Calculated properties

crystal	space group	system	theory	remark	result	experiment
C	R-3m, rhombohedral	uniaxially strained by +1% along [11-20]	rVV10	-	unit-cell edge length c 20.66 Å; density 2.175 g/cc; mean nearest-neighbour distance 1.426 Å; smallest first-neighbour distance of carbon 1.426 Å; longest C–X distance (X = first-shell neighbor) 1.435 Å; strain averaged over the two transverse directions 0.002 %	unstrained C (phase not stated): density = 2.27 g/cm³
Pd5CuSn2	Pmm2, orthorhombic	-	GGA-PBEsol	-	heat of formation -0.47 eV/atom	-
rocksalt BN	-	-	GW (G0W0@PBE)	-	calculated direct gap E_g,dir 6.714 eV	BN (hexagonal (layered), P63/mmc): smallest direct gap = 6.42 eV (film, 300 K, photocurrent excitation spectroscopy)
Mg3FeSi2O8	Pmc21, orthorhombic	-	PBE+U	-	largest local magnetic moment (spin contribution) 3.760 Bohr magnetons	-
RuCoNi2	F-43m	-	PET-OMat-S (machine-learned potential)	-	volume per atom 11.9 A^3/atom	-
Ni3Cu3Sn2	R3m, rhombohedral	under 6 GPa	revTPSS	-	average DOS within approximately ±0.2 eV of the Fermi level 0.435 states/eV per atom	-
Co2Si	Pnma	no spin	r2SCAN+rVV10	doubtful: it includes the strain energy of another functional's geometry	total energy with respect to the ferromagnetically initialised solution 65.40 meV per Co atom	-
TiRu3O8	P2/m, monoclinic	-	vdW-DF2	doubtful: it includes the strain energy of another functional's geometry	heat of formation -1.86 eV/atom	-
VSiC2	P63mc, hexagonal	-	GGA-PBE	-	heat of formation 0.08 eV/atom	-
Mg3Zn5O8	Pm, monoclinic	-	PET-OMAD-S+D3(BJ) (machine-learned potential)	-	volume per atom 11.6 A^3/atom	-
Hg	P6/mmm, hexagonal	-	optB88-vdW	-	average DOS within approximately ±0.4 eV of the Fermi level 0.158 states/eV per atom	-
beta-LiAlH4	-	-	PBE+D3(BJ)	-	calculated direct gap E_g,dir 3.970 eV	-
Hf2ZrNb3N6	P3m1, trigonal	+1% biaxial strain parallel to (0001)	DFT-LDA	-	relative change in the (0001) interplanar spacing -0.926 %	-
TiNbMo2N4	Cm, monoclinic	-	DFT-LDA	doubtful: it includes the strain energy of another functional's geometry	heat of formation -1.20 eV/atom	-
Ni2AsSb	P-6m2, hexagonal	under 4 GPa	GGA-PBEsol	-	relative change in volume ΔV/V_0 -2.631 %	-
Pb2TiNbO6	P4/mmm, tetragonal	-	GGA-PBE	doubtful	magnetic moment 0.03 μB per atom	-